{"compound": "Si7Ge", "space_group": "P-43m", "method": "TPSS", "calculated energy band gap [eV]": 0.5}
{"compound": "Al5GaN6", "space_group": "No. 157", "method": "PBE0@PBE", "calculated energy band gap [eV]": 5.6}
{"compound": "Ta2NS", "space_group": "No. 38", "system": "-1.2% [010] uniaxial strain", "method": "PBE", "calculated energy band gap [eV]": 0.0}
{"compound": "ε-GaTe", "space_group": "P-6m2", "method": "HSE06@PBE", "calculated energy band gap [eV]": 0.7, "expt.": "GaTe (monoclinic layered, C2/m): band gap 1.66 eV (photoluminescence)"}
{"compound": "TiSiO4 (titanium orthosilicate)", "space_group": "No. 187", "system": "+1% [11-20] uniaxial strain", "method": "GW (G0W0 from PBEsol)", "calculated energy band gap [eV]": 6.9}
{"compound": "Al6N5P", "space_group": "No. 8", "system": "ε_biax = -2% in the (001) plane", "method": "r²SCAN", "calculated energy band gap [eV]": 0.8}
{"compound": "WTe3O12", "space_group": "Pmm2", "method": "r²SCAN", "calculated energy band gap [eV]": 0.0}
{"compound": "LiBeAs", "space_group": "P63/mmc", "method": "GW (G0W0 from PBE)", "calculated energy band gap [eV]": 1.9}
{"compound": "ordered Rb3Ga0.5Al0.5O3", "space_group": "No. 8", "method": "mBJ", "calculated energy band gap [eV]": 4.8}
{"compound": "HfSn3Se8", "space_group": "P-4m2", "method": "PBE", "calculated energy band gap [eV]": 0.0}
{"compound": "HgGeSb2Te5", "space_group": "No. 156", "method": "PW91", "calculated energy band gap [eV]": 0.0}
{"compound": "RbSr2AsI2", "space_group": "No. 187", "method": "GW (G0W0 from LDA)", "calculated energy band gap [eV]": 1.3}
{"compound": "TiSn3S4Se4", "space_group": "C2/m", "system": "+2.4% uniaxial strain along [001], other dimensions held", "method": "r²SCAN", "calculated energy band gap [eV]": 0.4}
{"compound": "GaAlO3", "space_group": "R3c", "system": "at 2.5 GPa", "method": "PBEsol", "calculated energy band gap [eV]": 4.0, "expt.": "GaAlO3 (alloy, R-3c): band gap 6.45 eV (film, XPS energy-loss onset)"}
{"compound": "ilmenite-type MgSnO3", "space_group": "R-3", "system": "at 3 GPa", "method": "PBEsol", "calculated energy band gap [eV]": 2.9, "expt.": "MgSnO3 (phase not stated): optical gap 3.38 eV (film, direct allowed, spray-deposited from 1:1 Mg:Sn solution, annealed at 500 C, Tauc plot)"}
{"compound": "ordered Ba0.5Ca0.5MnO3", "space_group": "No. 123", "method": "SCAN", "remark": "not the ground state; doubtful: so small a gap may close between the k-points", "calculated energy band gap [eV]": 0.1}
{"compound": "AlB3As4", "space_group": "No. 25", "method": "r2SCAN+D3(BJ)", "calculated energy band gap [eV]": 0.2}
{"compound": "Ga3As2Sb", "space_group": "No. 119", "method": "HSEsol", "calculated energy band gap [eV]": 0.5}
{"compound": "ordered Sc0.5Ga0.5N", "space_group": "No. 74", "method": "PW91", "calculated energy band gap [eV]": 0.0}
{"compound": "ordered MoSe0.25Te1.75", "space_group": "No. 156", "method": "HSE06@PBE", "calculated energy band gap [eV]": 0.9}
{"compound": "MoReS3Se", "space_group": "P3m1", "system": "-1.5% biaxial strain in the (0001) plane, other dimensions held", "method": "optB88-vdW", "calculated energy band gap [eV]": 0.0}
{"compound": "Rb2TiCl6 (rubidium hexachlorotitanate(IV))", "space_group": "No. 225", "system": "lattice fixed to that of Rb2ZrCl6", "method": "r²SCAN", "calculated energy band gap [eV]": 2.5}
{"compound": "Pb2HfZrO6", "space_group": "P4/mmm", "system": "at 9 GPa", "method": "LDA", "calculated energy band gap [eV]": 2.4}
{"compound": "wurtzite gallium(III) arsenide", "method": "PBEsol", "calculated energy band gap [eV]": 0.4, "expt.": "GaAs (phase not stated): band gap 1.43 eV (low-temperature grown)"}
{"compound": "HfGe2N4", "space_group": "No. 6", "method": "HSE06@PBE", "calculated energy band gap [eV]": 2.5}
{"compound": "CaBe2As2", "space_group": "No. 164", "system": "+2% [0001] uniaxial strain", "method": "WC", "calculated energy band gap [eV]": 0.6}
{"compound": "Si4C3Ge", "space_group": "No. 156", "system": "at a pressure of 1.5 GPa", "method": "rev-vdW-DF2", "calculated energy band gap [eV]": 0.0}
{"compound": "GaSnSbS4", "system": "2D sheet", "method": "AM05", "calculated energy band gap [eV]": 0.5}
{"compound": "ordered PbS0.5Se0.5", "system": "2D sheet", "method": "PBE0@PBE", "calculated energy band gap [eV]": 2.3}
{"compound": "layered hexagonal AlN", "space_group": "P63/mmc", "system": "started as P63/mmc", "method": "GW (G0W0 from PBE)", "calculated energy band gap [eV]": 4.6, "expt.": "AlN (P63mc): band gap 6.1 eV (direct)"}
{"compound": "ordered PbSi0.5Ge1.5", "space_group": "No. 156", "system": "ε_biax = +1% in the (0001) plane", "method": "SCAN", "calculated energy band gap [eV]": 0.0}
{"compound": "Ni3SeO6", "space_group": "No. 146", "method": "HSE06", "remark": "not the ground state", "calculated energy band gap [eV]": 1.7}